First-principles data

| Formula | Space group | System | Method | Remark | Theoretical minimum direct band gap [eV] | measured |
|---|---|---|---|---|---|---|
| cubic KHgCl3 | Pm-3m, no. 221 | - | r²SCAN | doubtful: the gap is so narrow that the bands may be crossed or inverted | 1.574 | - |
| ScAlN2 | P4/mmm | - | HSE | - | 1.819 | - |
| PtZrTiS6 | - | ultrathin sheet | HSE03 | - | 1.803 | - |
| pyrochlore In2Ge2O7 | - | - | HSE06@PBE | - | 3.042 | In2Ge2O7 (C2/m): band gap 4.43 eV |
| RuFe3C4 | R3 | - | GGA-PBE | - | 0.479 | - |
| Ti4S7Se | R3m | on the lattice of Ge4S7Se | B3LYP | doubtful: the step to a band edge, which was taken from another method's bands, may not hold here | 0.875 | - |
| Y2ScAlO6 | P-6m2 | - | HSE | - | 4.903 | - |
| trigonal ordered Cd0.5Zn0.5S | P3m1, no. 156 | +1.5% uniaxial strain along [1-100] | GW (G0W0 from PBE) | - | 2.209 | - |
| Ta2O5 | Pmm2 | +1% uniaxial strain along [001], other dimensions held | vdW-DF-C09 | - | 2.609 | unstrained Ta2O5 (Amm2): band gap 4.0 eV (powder, diffuse reflectance) |
| trigonal SiO2 | P3121, no. 152 | +3.6% biaxial strain in the (0001) plane | HSE06+D4 | - | 7.944 | unstrained SiO2 (P42/mnm): optical gap 8.75 eV (single crystal, 290 K, optical absorption threshold) |
| InGaTe2 | P-3m1 | - | r²SCAN+rVV10 | - | 0.677 | - |
| trigonal Mg3As2 | - | - | HSE | - | 1.709 | Mg3As2 (cubic, Ia-3): band gap 2.6 eV |
| monoclinic Ce3ZrO8 | C2/m, no. 12 | at 5 GPa | HSE | - | 3.825 | - |
| orthorhombic Hf3SnO8 | Cmmm, no. 65 | - | GGA-PBE | - | 2.230 | - |
| fluorite ThO2 | - | -2% biaxial strain in the (001) plane | r²SCANh+SOC | - | 5.873 | unstrained ThO2 (fluorite, Fm-3m): band gap 6.0 eV |
| tetragonal LaBiSe2Cl2 | P4mm, no. 99 | - | LDA (VWN) | - | 1.274 | - |